SevenNet-0 (machine-learned potential) gives SrMg2Rh2 (I4/mmm) a bulk modulus of 82 GPa.
GGA-PBEsol predicts that TiTaWRu (P4mm) has a bulk modulus of 243 GPa.
GGA-PBEsol gives KHgTlTe (F-43m) a bulk modulus of 23 GPa.
PET-OMat-S (machine-learned potential) gives Sr₄Sb₂N (I4/mmm) a bulk modulus of 38 GPa.
PET-MAD-S 1.6 (machine-learned potential) gives AgCd₂AlS₄ (I-42m) a bulk modulus of 62 GPa.
MACE-MPA-0 (machine-learned potential) predicts that Yb₂NbAsO₈ (I-4m2) has a bulk modulus of 93 GPa.
MACE-MPA-0 (machine-learned potential) gives Ti3Ru3Ir2PtSn3 (Imm2) a bulk modulus of 217 GPa.
GGA-PBEsol predicts that Hf₄Ir₃RhAs₄ (P-43m) has a bulk modulus of 175 GPa.
GGA-PBEsol gives Na₂LaSbTeS₃ (Pm) a bulk modulus of 38 GPa.
GGA-PBEsol gives CaLaIrCu (Amm2) a bulk modulus of 67 GPa.
PET-MAD-S 1.6 (machine-learned potential) gives BaSr₃Au₄Sn₂ (C2) a bulk modulus of 48 GPa.
MACE-MPA-0 (machine-learned potential) gives Ir₄Rh₃ (I4/mmm) a bulk modulus of 370 GPa.
GGA-PBEsol gives NbPd2Al3 (P4/mmm) a bulk modulus of 165 GPa.
EAM (force field) predicts that Pt₅PdCu₄ (P4/mmm) has a bulk modulus of 207 GPa.
MACE-MPA-0 (machine-learned potential) predicts that Mo₂Ru₃Ni (P-6m2) has a bulk modulus of 257 GPa.
HSE predicts that Cu₂C₃S₃ (P-1) has a bulk modulus of 52 GPa.
SevenNet-0 (machine-learned potential) predicts that CaZrO3 (R-3) has a bulk modulus of 118 GPa. Experiment gives CaZrO3 (Pnma) a bulk modulus of 154 GPa (high-pressure diffraction).
GGA-PBEsol gives MgBeZn₂O₄ (I-42m) a bulk modulus of 153 GPa.
MACE-MPA-0 (machine-learned potential) gives FeRu₂Co₅Ni₂ (Cm) a bulk modulus of 200 GPa.
PET-OMat-S+D3(BJ) (machine-learned potential) gives Rb₂LiCrBr₆ (P-3m1) a bulk modulus of 15 GPa.
SevenNet-0 (machine-learned potential) predicts that CaAgNi4 (I-4m2) has a bulk modulus of 116 GPa.
GGA-PBEsol predicts that NbSn₂ (Fddd) has a bulk modulus of 109 GPa.
EAM (force field) gives Co₂PtNi₃ (R-3m) a bulk modulus of 200 GPa.
PET-OMat-S (machine-learned potential) gives Pd₂CdIn₅ (Amm2) a bulk modulus of 57 GPa.
GGA-PBEsol predicts that Y₂PdGe (Amm2) has a bulk modulus of 88 GPa.
PET-MAD-S 1.6 (machine-learned potential) gives Zr₃SeS (Cmcm) a bulk modulus of 76 GPa.
GGA-PBEsol gives Ir5InGa4 (P4/mmm) a bulk modulus of 230 GPa.
GGA-PBEsol gives CaCu4Zn2 (I4/mmm) a bulk modulus of 99 GPa.
DFT-LDA gives AtBr₂Cl (Cmc2₁) a bulk modulus of 22 GPa.
PET-OMAD-S+D3(BJ) (machine-learned potential) predicts that LiAgAlGaS4 (I-4) has a bulk modulus of 61 GPa.
Stillinger-Weber (force field) predicts that HgZnTe₂ (I-42d) has a bulk modulus of 47 GPa.
GGA-PBEsol gives Y2RhAl8 (P4/mmm) a bulk modulus of 93 GPa.